Computed values

r²SCAN+rVV10 gives rhombohedral MnSnO3 (manganese metastannate) (R-3) (using the MgSnO3 cell parameters) a net moment of 1.00 μB/atom.
TM predicts that Cr2MoVN4 (P3m1) (+2.4% biaxial strain in the (0001) plane) has a volume of 9.0 Å³/atom.
GGA-PBEsol predicts that monoclinic GaMoO3 (P2_1/m) (remark: not the ground state) has a largest spin moment on one atom of 1.853 μB.
PET-MAD-S 1.6+D3(BJ) (machine-learned potential) predicts that triclinic AsHg2I2 (P-1) has a lowest optical phonon at the zone centre (negative if imaginary) of 26.51 cm⁻¹.
r2SCAN meta-GGA gives rhombohedral BInNP (R3m) a lattice constant a of 3.377 Å, a lattice constant c of 16.91 Å, a density of 5.090 g/cm³, a mean distance to the nearest neighbour of 1.816 Å, a shortest distance from B to its first shell of neighbours of 1.524 Å and a longest distance from B to its first shell of neighbours of 1.524 Å.
In experiments on ZnO (P63mc), the volume is 11.80 Å³/atom (diffraction). HISS predicts that zincblende zinc monoxide has a volume of 11.7 Å³/atom.
r2SCAN meta-GGA predicts that tetragonal AuNa5O2Te (P4/mmm) has a volume of 21.2 Å³/atom.
PET-MAD-S 1.6 (machine-learned potential) predicts that rhombohedral MgTiF6 (magnesium fluorotitanate) (R-3) (remark: without LO-TO splitting) has a top optical phonon of 654 cm-1.
GGA-PBEsol gives Na2PdPtP2S8 (Fmmm) a mean electron mass of 0.52 m_e.
HSE06 hybrid DFT predicts that tetragonal KO2Rb5Te (P4/mmm) has a density of 3.008 g/cm³, a mean distance to the nearest neighbour of 2.865 Å, a lattice constant a of 5.519 Å, a lattice constant c of 11.35 Å and a mean distance from the K site to its 2 nearest neighbours of 2.529 Å.
HSE06 hybrid DFT predicts that orthorhombic GaIn3P3Sb (Pmm2) (remark: without LO-TO splitting) has a top optical phonon of 340 cm-1.
Experiment gives PtAl2 (Fm-3m) a volume of 17.20 Å³/atom (diffraction). MEAM (force field) predicts that fluorite-type PtAl2 (Fm-3m) has a volume of 17.6 Å³/atom.